Calculated properties

Sn2PtS4Se2 [#156], at p = 4 GPa | LDA | cell volume per atom 19.4 Å³ per atom
CoPt2Ni2 [#44] | PBEsol | cell volume per atom 12.5 Å³ per atom
defect chalcopyrite HgGa2S4 [#82] | LDA | cell volume per atom 21.4 Å³ per atom [lab value: volume = 22.21 Å³/atom (diffraction)]
GaAlAsSb [#156] | PET-MAD-S 1.6 (machine-learned potential) | cell volume per atom 25.9 Å³ per atom
PbSrZrSnO6 [#123] | SevenNet-0 (machine-learned potential) | cell volume per atom 14.4 Å³ per atom
WTiSi2 [#26] | r2SCAN | cell volume per atom 14.3 Å³ per atom
ScGa3Al4N8 [#6] | PBEsol | cell volume per atom 11.2 Å³ per atom
In2AlNSb2 [#12] | PBE | cell volume per atom 25.2 Å³ per atom
Mn3Tl2Te6O18 [#2] | PBE+U | cell volume per atom 16.5 Å³ per atom
ordered Hg0.8Zn0.2Se [#160], -1% biaxial strain parallel to (0001) | BLYP | cell volume per atom 29.7 Å³ per atom
CoH3 [#167] | PET-OMat-S (machine-learned potential) | cell volume per atom 5.6 Å³ per atom
InGaSeTe [#160], +0.5% biaxial strain parallel to (0001) | PBE+D3(BJ) | cell volume per atom 29.5 Å³ per atom
FeCuIr4Se8 [#216], uniaxially strained by -0.5% along [001] | PET-OMat-S (machine-learned potential) (remark: not the ground state) | cell volume per atom 20.4 Å³ per atom
HfTaC2 [#123] | PW91 | cell volume per atom 11.9 Å³ per atom
KLiNb2Se4 [#164] | SevenNet-0 (machine-learned potential) | cell volume per atom 20.9 Å³ per atom
SnGeS3Se [#46], +1.5% biaxial strain parallel to (001) | PBE | cell volume per atom 24.1 Å³ per atom
CuBiOTe [#129], +1% biaxial strain parallel to (001) | PBE | cell volume per atom 20.2 Å³ per atom
sinoite (Si2N2O), +2.4% biaxial strain parallel to (010) | MACE-MPA-0 (machine-learned potential) | cell volume per atom 12.6 Å³ per atom [lab value: unstrained Si2N2O (Cmc21): volume = 11.82 Å³/atom (diffraction)]
Zr4HfO10 [Immm] | PBEsol | cell volume per atom 10.8 Å³ per atom
MnMo [#221] | optB86b-vdW | cell volume per atom 13.1 Å³ per atom
anhydrite (CaSO4) [Cmcm], -0.8% biaxial strain in the (001) plane | PET-OMat-S (machine-learned potential) | cell volume per atom 13.0 Å³ per atom [lab value: unstrained CaSO4 (Cmcm): volume = 12.63 Å³/atom (diffraction)]
Rb3Ca2Cl7 [#139] | MACE-MPA-0 (machine-learned potential) | cell volume per atom 33.5 Å³ per atom
B1 InSb | MS2 | cell volume per atom 27.3 Å³ per atom [lab value: InSb (F-43m): volume = 34.12 Å³/atom (diffraction)]
h-ScN | RPBE | cell volume per atom 13.9 Å³ per atom [lab value: ScN (Fm-3m): volume = 11.46 Å³/atom (diffraction)]
Hf3Zr3SiC2N3 [#8], +0.8% biaxial strain parallel to (001) | PET-OMat-S (machine-learned potential) | cell volume per atom 13.6 Å³ per atom
Fe4PtNi3 [#12] | PBE | cell volume per atom 12.0 Å³ per atom
Ge2Sb2Se5 [P-3m1] | LDA | cell volume per atom 23.4 Å³ per atom
CuGaAsBr [#24], uniaxially strained by -2.25% along [100] | PBE | cell volume per atom 24.8 Å³ per atom
ordered W0.75Mo0.25Se2 [#44], +0.5% biaxial strain parallel to (001) | GFN1-xTB (tight binding) | cell volume per atom 19.2 Å³ per atom
Ni2AlGe [Fm-3m] | PBE | cell volume per atom 12.4 Å³ per atom
AlGaNAs [#1], ordering with Cm symmetry, 67% of pairs unlike | PBEsol | cell volume per atom 16.3 Å³ per atom
delta-WN, -0.8% biaxial strain parallel to (0001) | SevenNet-l3i5 (machine-learned potential) | cell volume per atom 10.3 Å³ per atom [lab value: unstrained WN (P-6m2): volume = 10.23 Å³/atom (diffraction)]